formula  symmetry  theory  volume [Å³/atom]  lab value
NaFeSn2O6  Pm  r2SCAN+U  12.3  -
Co2Fe4Mn  No. 166  DFT (r2SCAN)  11.7  -
TaCsF6  No. 225  hybrid DFT (HSE06)  30.2  -
Ni2Mn2GeTe  No. 115  DFT (r2SCAN)  16.0  -
IrTaBa2Se6  No. 164  DFT-PBEsol  25.3  -
Mo2V2O11  No. 12  r2SCAN+rVV10  13.2  -
Mg2LiPS  No. 160  DFT (r2SCAN)  20.3  -
B3O4F  No. 36  DFT (r2SCAN)  8.0  -
Pb4InCs2  No. 97  DFT (r2SCAN)  49.8  -
Si3N2H3Cl11  No. 1  r2SCAN+D4  22.7  -
Al2NbTi3  No. 139  DFT (r2SCAN)  16.5  -
CuZr2  No. 64  DFT (r2SCAN)  20.2  CuZr2 (I4/mmm): volume = 19.33 Å³/atom (diffraction)
V2AgCs2O7  No. 44  DFT (r2SCAN)  25.2  -
Bi4Ti3Ca  No. 69  DFT (r2SCAN)  24.4  -
Mn4RbAsSe3  No. 38  DFT (r2SCAN)  28.6  -
Ba2AsI  R-3m  DFT-PBE  42.6  -
Cu2Rh13  No. 139  DFT (r2SCAN)  13.4  -
Zr2Hf5Lu2C  No. 164  DFT (r2SCAN)  21.9  -
NiBO3  No. 15  r2SCAN+rVV10  7.7  -
AlAgSi2As4  No. 82  r2SCAN+rVV10  22.1  -
GaCoFe2  No. 215  DFT-PBE  11.8  GaCoFe2 (Fm-3m): volume = 11.99 Å³/atom (diffraction)
MgAg2O4  No. 10  r2SCAN+rVV10  14.1  -
RbBr3  Pnma  DFT (r2SCAN)  36.1  -
OsIrO4  No. 109  DFT-PBEsol  10.5  -
NiS3  No. 129  DFT-PBE  31.1  -
Ba2MgMoO6  R-3m  r2SCAN+rVV10  13.6  -
Cs3SbSe3  No. 198  HSEsol  42.0  volume = 42.44 Å³/atom (diffraction)
double perovskite ReLa2LiO6  -  DFT (r2SCAN)  12.5  -
Re4VB3  No. 140  DFT (r2SCAN)  10.9  -
RuWB2  No. 26  DFT (r2SCAN)  10.0  -
Cs2Te  No. 62  r2SCAN+rVV10  48.6  -
NiMnO3  Cmcm  r2SCAN+rVV10  9.1  -